Calculated properties

| compound | space group | case | method | V/N [Å3/atom] | experiment |
|---|---|---|---|---|---|
| tetragonal Y3PdCu2 | P4/mmm | - | mBEEF | 21 | - |
| tetragonal BaBe2Sb2 | I4/mmm | - | r²SCAN | 25 | - |
| monoclinic NaLi2Tl2Br5 | Cm | - | HSE06 | 30 | - |
| orthorhombic TiRh5 | Cmmm | - | r2SCAN-L | 14 | - |
| CuAl2-type Ta2Ni | - | -1% isotropic strain within the (100) plane | PBEsol | 15 | unstrained Ta2Ni (I4/mcm): volume 15.55 Å³/atom (diffraction) |
| Cd2HgZnSe4 | Pmm2 | - | PBEsol | 27 | - |
| trigonal Cd2ZnSSe2 | P3m1 | - | r²SCAN | 26 | - |
| rhombohedral Mg2Pb3S5 | R-3m | uniaxially strained by -1% along [1-100] | r2SCAN+rVV10 | 23 | - |